DFT results

TiNb2 (#164) by MACE-MPA-0 (machine-learned potential) → elastic stiffness constant C44 32.37 GPa, Poisson's ratio from the Hill-averaged bulk and shear moduli 0.417, v_L (polycrystal) 4.889 km/s, v_t (polycrystal) 1.844 km/s, Debye characteristic temperature from elastic data 237.9 K
GaB2P3 (#156) by DFT (PBE) → elastic stiffness constant C44 75.82 GPa, Poisson's ratio from the Hill-averaged bulk and shear moduli 0.208, empirical-model Hv 12.61 GPa, v_L (polycrystal) 8.083 km/s, v_t (polycrystal) 4.905 km/s, Debye characteristic temperature from elastic data 658.9 K
wurtzite InN (P63mc) by DFT (PBEsol) → elastic stiffness constant C44 47.59 GPa, Poisson's ratio from the Hill-averaged bulk and shear moduli 0.324, empirical-model Hv 8.096 GPa, v_L (polycrystal) 5.469 km/s, v_t (polycrystal) 2.790 km/s, Debye characteristic temperature from elastic data 373.0 K [lab value: nanoindentation hardness 8.8 GPa (295 K, nanoindentation on the basal faces), Debye temperature 660 K (calorimetric, fit over narrow temperature range, heat capacity Debye fit); InN (P63mc): C44 55 GPa (film, grazing-incidence inelastic x-ray scattering)]
VMoC (#156) by PET-OMat-S (machine-learned potential) → elastic stiffness constant C44 84.05 GPa, Poisson's ratio from the Hill-averaged bulk and shear moduli 0.288, v_L (polycrystal) 7.214 km/s, v_t (polycrystal) 3.934 km/s, Debye characteristic temperature from elastic data 574.3 K
NbTa2 (#164) by PET-OMAD-S (machine-learned potential) → elastic stiffness constant C44 34.70 GPa, Poisson's ratio from the Hill-averaged bulk and shear moduli 0.414, v_L (polycrystal) 3.810 km/s, v_t (polycrystal) 1.460 km/s, Debye characteristic temperature from elastic data 189.3 K
TiTa2Ru3 (#123) by MACE-MPA-0 (machine-learned potential) → elastic stiffness constant C44 56.88 GPa, Poisson's ratio from the Hill-averaged bulk and shear moduli 0.364, v_L (polycrystal) 4.915 km/s, v_t (polycrystal) 2.270 km/s, Debye characteristic temperature from elastic data 305.6 K
NaLi2P (#225) by r2SCAN meta-GGA → elastic stiffness constant C44 33.30 GPa, Poisson's ratio from the Hill-averaged bulk and shear moduli 0.203, v_L (polycrystal) 6.616 km/s, v_t (polycrystal) 4.037 km/s, Debye characteristic temperature from elastic data 535.7 K
YScInN3 (#107) by PET-MAD-S 1.6 (machine-learned potential) → elastic stiffness constant C44 122.3 GPa, Poisson's ratio from the Hill-averaged bulk and shear moduli 0.237, v_L (polycrystal) 7.238 km/s, v_t (polycrystal) 4.249 km/s, Debye characteristic temperature from elastic data 597.0 K
LaNi2B2C (I4/mmm) by PET-OMAD-S (machine-learned potential) → elastic stiffness constant C44 27.98 GPa, Poisson's ratio from the Hill-averaged bulk and shear moduli 0.354, v_L (polycrystal) 5.739 km/s, v_t (polycrystal) 2.726 km/s, Debye characteristic temperature from elastic data 405.2 K [lab value: Debye temperature 495 K (calorimetric, specific heat)]
CsO3Br (R3m) by DFT (PBEsol) → elastic stiffness constant C44 10.01 GPa, maximum zone-centre vibrational frequency of the computational cell 786.3 cm^-1, Poisson's ratio from the Hill-averaged bulk and shear moduli 0.254, v_L (polycrystal) 2.683 km/s, v_t (polycrystal) 1.541 km/s, Debye characteristic temperature from elastic data 188.8 K
HgZnSTe (R3m) by PET-OMat-S (machine-learned potential) → elastic stiffness constant C44 16.15 GPa, Poisson's ratio from the Hill-averaged bulk and shear moduli 0.314, v_L (polycrystal) 3.350 km/s, v_t (polycrystal) 1.743 km/s, Debye characteristic temperature from elastic data 190.8 K
B2 YRh by DFT (PBEsol) → elastic stiffness constant C44 40.75 GPa, Poisson's ratio from the Hill-averaged bulk and shear moduli 0.358, v_L (polycrystal) 4.569 km/s, v_t (polycrystal) 2.146 km/s, Debye characteristic temperature from elastic data 267.9 K
macedonite (PbTiO3), under an applied pressure of 5 GPa by PET-OMAD-S (machine-learned potential) → elastic stiffness constant C44 62.33 GPa, Poisson's ratio from the Hill-averaged bulk and shear moduli 0.295, v_L (polycrystal) 5.255 km/s, v_t (polycrystal) 2.836 km/s, Debye characteristic temperature from elastic data 412.6 K [lab value: PbTiO3 (tetragonal perovskite, P4mm) at ambient pressure: Poisson's ratio 0.2; PbTiO3 (tetragonal, P4mm) at ambient pressure: C44 69 GPa; PbTiO3 (P4mm) at ambient pressure: Debye temperature 337 K (polycrystal, calorimetric, specific heat)]
zinc-blende CdTe (F-43m), at 4 GPa by DFT (PBEsol) → elastic stiffness constant C44 17.62 GPa, Poisson's ratio from the Hill-averaged bulk and shear moduli 0.406, v_L (polycrystal) 3.464 km/s, v_t (polycrystal) 1.378 km/s, Debye characteristic temperature from elastic data 147.1 K [lab value: CdTe (F-43m) at ambient pressure: longitudinal speed of sound 3.08 km/s, Debye temperature 160.8 K (from elastic constants, limit T to 0 K); CdTe (zinc blende, F-43m) at ambient pressure: C44 20.61 GPa (77 K); CdTe (zincblende, F-43m) at ambient pressure: Poisson's ratio 0.41, transverse speed of sound 1.7 km/s (300 K)]
KSnBi (#186) by DFT-LDA → elastic stiffness constant C44 15.00 GPa, Poisson's ratio from the Hill-averaged bulk and shear moduli 0.264, v_L (polycrystal) 2.729 km/s, v_t (polycrystal) 1.545 km/s, Debye characteristic temperature from elastic data 155.3 K
niggliite (PtSn), under an applied pressure of 2 GPa by PET-OMAD-S (machine-learned potential) → elastic stiffness constant C44 62.74 GPa, Poisson's ratio from the Hill-averaged bulk and shear moduli 0.353, v_L (polycrystal) 3.963 km/s, v_t (polycrystal) 1.890 km/s, Debye characteristic temperature from elastic data 234.3 K
cubic ReO3, under an applied pressure of 5 GPa by DFT (PBEsol) → elastic stiffness constant C44 66.40 GPa, Poisson's ratio from the Hill-averaged bulk and shear moduli 0.294, v_L (polycrystal) 7.890 km/s, v_t (polycrystal) 4.260 km/s, Debye characteristic temperature from elastic data 600.2 K [lab value: ReO3 (ReO3 type, Pm-3m) at ambient pressure: C44 68 GPa (single crystal, 303 K, free vibration resonance); ReO3 (cubic, Pm-3m) at ambient pressure: Poisson's ratio 0.212 (300 K, Hill average from single-crystal elastic constants, ultrasonic pulse), Debye temperature 576.1 K (single crystal, 293 K, from elastic constants, from Hill average of single-crystal elastic constants, resonance)]
TiMoCu2 (#187) by EAM (force field) (remark: doubtful: it relaxed to a cell whose proportions differ from the given one's by over 8%) → elastic stiffness constant C44 34.85 GPa, Poisson's ratio from the Hill-averaged bulk and shear moduli 0.355, v_L (polycrystal) 4.107 km/s, v_t (polycrystal) 1.948 km/s, Debye characteristic temperature from elastic data 264.0 K
Cd2SnSSe2 (#107) by DFT (PBEsol) → elastic stiffness constant C44 22.60 GPa, Poisson's ratio from the Hill-averaged bulk and shear moduli 0.324, v_L (polycrystal) 3.928 km/s, v_t (polycrystal) 2.003 km/s, Debye characteristic temperature from elastic data 235.5 K
Al4As3Sb (P3m1) by PET-OMAD-S (machine-learned potential) → elastic stiffness constant C44 27.55 GPa, Poisson's ratio from the Hill-averaged bulk and shear moduli 0.283, empirical-model Hv 4.731 GPa, v_L (polycrystal) 5.170 km/s, v_t (polycrystal) 2.844 km/s, Debye characteristic temperature from elastic data 325.6 K
3C-SiC, under an applied pressure of 5 GPa by DFT (PBEsol) → elastic stiffness constant C44 253.5 GPa, Poisson's ratio from the Hill-averaged bulk and shear moduli 0.184, v_L (polycrystal) 12.28 km/s, v_t (polycrystal) 7.636 km/s, Debye characteristic temperature from elastic data 1159 K [lab value: SiC (3C, F-43m) at ambient pressure: Debye temperature 1200 K (quoted as acoustic-phonon Debye temperature, approximate); SiC (cubic, F-43m) at ambient pressure: longitudinal speed of sound 11.2 km/s; SiC (phase not stated) at ambient pressure: transverse speed of sound 7600 m/s (ceramic, 1.8% porosity); SiC (zinc blende (3C, beta), F-43m) at ambient pressure: C44 256 GPa (quoted earlier experiment); SiC (β, F-43m) at ambient pressure: Poisson's ratio 0.19]
Li2O (#225), under an applied pressure of 10 GPa by DFT-LDA → elastic stiffness constant C44 85.66 GPa, Poisson's ratio from the Hill-averaged bulk and shear moduli 0.211, v_L (polycrystal) 10.40 km/s, v_t (polycrystal) 6.292 km/s, Debye characteristic temperature from elastic data 1085 K [lab value: Li2O (Fm-3m) at ambient pressure: C44 59 GPa (300 K, inelastic neutron scattering)]
InGaAlP3 (#156) by GFN1-xTB (tight binding) → elastic stiffness constant C44 29.64 GPa, Poisson's ratio from the Hill-averaged bulk and shear moduli 0.293, empirical-model Hv 5.106 GPa, v_L (polycrystal) 5.644 km/s, v_t (polycrystal) 3.052 km/s, Debye characteristic temperature from elastic data 355.5 K
TiNbCP (#123) by MACE-MPA-0 (machine-learned potential) → elastic stiffness constant C44 87.50 GPa, Poisson's ratio from the Hill-averaged bulk and shear moduli 0.269, v_L (polycrystal) 7.823 km/s, v_t (polycrystal) 4.397 km/s, Debye characteristic temperature from elastic data 622.3 K
ilmenite CdSnO3 (#148) by DFT (PBEsol) → elastic stiffness constant C44 31.37 GPa, maximum zone-centre vibrational frequency of the computational cell 595.9 cm^-1, Poisson's ratio from the Hill-averaged bulk and shear moduli 0.358, v_L (polycrystal) 5.373 km/s, v_t (polycrystal) 2.529 km/s, Debye characteristic temperature from elastic data 359.8 K [lab value: CdSnO3 (perovskite structure, Pnma): longitudinal speed of sound 6.33 km/s (polycrystal), transverse speed of sound 3.38 km/s (polycrystal)]
RuMo3N4 (P-6m2) by MACE-MPA-0 (machine-learned potential) → elastic stiffness constant C44 108.2 GPa, Poisson's ratio from the Hill-averaged bulk and shear moduli 0.326, v_L (polycrystal) 7.588 km/s, v_t (polycrystal) 3.860 km/s, Debye characteristic temperature from elastic data 600.1 K
TiRhAl2 (#156) by PET-MAD-S 1.6 (machine-learned potential) → elastic stiffness constant C44 55.86 GPa, Poisson's ratio from the Hill-averaged bulk and shear moduli 0.272, v_L (polycrystal) 6.041 km/s, v_t (polycrystal) 3.380 km/s, Debye characteristic temperature from elastic data 450.7 K
Ca2NCl (#166) by PET-OMAD-S (machine-learned potential) → elastic stiffness constant C44 36.90 GPa, Poisson's ratio from the Hill-averaged bulk and shear moduli 0.229, v_L (polycrystal) 6.316 km/s, v_t (polycrystal) 3.745 km/s, Debye characteristic temperature from elastic data 467.6 K
TlSe-type TlInSe2 by DFT (PBEsol) → elastic stiffness constant C44 12.92 GPa, Poisson's ratio from the Hill-averaged bulk and shear moduli 0.288, v_L (polycrystal) 2.615 km/s, v_t (polycrystal) 1.426 km/s, Debye characteristic temperature from elastic data 157.5 K [lab value: C44 11.88 GPa (single crystal, ultrasonic pulse-echo overlap)]
NbRuRhAl (#99) by PET-OMat-S (machine-learned potential) → elastic stiffness constant C44 89.90 GPa, Poisson's ratio from the Hill-averaged bulk and shear moduli 0.343, v_L (polycrystal) 5.781 km/s, v_t (polycrystal) 2.829 km/s, Debye characteristic temperature from elastic data 384.6 K
AuPd2Sn (#187) by MACE-MPA-0 (machine-learned potential) → elastic stiffness constant C44 49.35 GPa, Poisson's ratio from the Hill-averaged bulk and shear moduli 0.407
ScCu2Ga (Fm-3m), on the lattice of ScNi2Ga by DFT (PBEsol) → elastic stiffness constant C44 93.76 GPa, Poisson's ratio from the Hill-averaged bulk and shear moduli 0.337, v_L (polycrystal) 5.662 km/s, v_t (polycrystal) 2.809 km/s, Debye characteristic temperature from elastic data 396.6 K